## Ta2WMo2 in I4mm
PBEsol results
average volume per atom: 16.1 Å3/atom

## In2TeO in Ima2, P = 1 GPa
SevenNet-0 (machine-learned potential) results
average volume per atom: 28.3 Å3/atom

## ordered PbS0.5Se0.5 in R-3m, uniaxial strain ∥ [0001]: +4.5%
MACE-MPA-0 (machine-learned potential) results
average volume per atom: 29.1 Å3/atom

## Y2Ga3N5 in Immm
PBE results
average volume per atom: 12.1 Å3/atom

## IrRhNiAl3 in P3m1
LDA results
average volume per atom: 12.6 Å3/atom

## SnS in Pnma, +1.5% biaxial strain in the (100) plane
PBEsol results
average volume per atom: 23.9 Å3/atom
measured: unstrained SnS (Pnma): volume 24.54 Å³/atom (diffraction)

## zinc metatitanate in Pna21
rigid-ion Morse (force field) results
remark: doubtful
average volume per atom: 10.0 Å3/atom

## cubic SrTiO3 in Pm-3m, +1% biaxial strain in the (001) plane
PBE results
average volume per atom: 12.4 Å3/atom
measured: unstrained SrTiO3 (Pm-3m): volume 11.85 Å³/atom (diffraction)

## hexagonal boron nitride, biaxial ε∥ = +1.5%, (0001) plane
LDA results
average volume per atom: 9.0 Å3/atom
measured: unstrained BN (P63/mmc): volume 9.04 Å³/atom (diffraction)

## PbSiGe6 in Amm2, uniaxial strain ∥ [010]: -1.6%
PBE results
average volume per atom: 25.3 Å3/atom

## HfTiGe2Si2 in F222, +1.2% biaxial strain in the (001) plane
r2SCAN results
average volume per atom: 16.2 Å3/atom

## W2O5 in Cmmm, +0.5% biaxial strain in the (001) plane
optB88-vdW results
average volume per atom: 13.0 Å3/atom

## VSTe in P3m1
rVV10 results
average volume per atom: 22.2 Å3/atom

## TaCoW2 in F-43m, biaxial ε∥ = +2%, (001) plane
PBEsol results
remark: not the ground state
average volume per atom: 15.2 Å3/atom

## Pb3HgTaP4 in P-43m, P = 8 GPa
PET-OMat-S (machine-learned potential) results
average volume per atom: 25.9 Å3/atom

## WZr3Si2Ge2 in Pm
r2SCAN results
average volume per atom: 17.2 Å3/atom

## Na2Pt in P63/mmc
rSCAN results
average volume per atom: 20.9 Å3/atom

## ordered Mg0.5Zn0.5O in P3m1, uniaxial strain ∥ [11-20]: -1.5%
PBE results
average volume per atom: 12.2 Å3/atom

## ordered Pb2CdSe2Te0.5S0.5 in Amm2
MACE-MPA-0 (machine-learned potential) results
average volume per atom: 28.8 Å3/atom

## SiWO5 in Pmmm, P = 8 GPa
SevenNet-l3i5 (machine-learned potential) results
average volume per atom: 11.6 Å3/atom

## WNbC2 in R-3m
PBE results
average volume per atom: 10.8 Å3/atom

## ordered WS0.5SeTe0.5 in P3m1, P3m1 site ordering, fraction of unlike pairs = 17%
SevenNet-l3i5+D3(BJ) (machine-learned potential) results
average volume per atom: 20.4 Å3/atom

## Ru2PdIrSi2 in P-6m2
MACE-MPA-0 (machine-learned potential) results
average volume per atom: 13.6 Å3/atom

## ordered Sn0.2Si0.8C in R3m
GFN1-xTB (tight binding) results
average volume per atom: 11.7 Å3/atom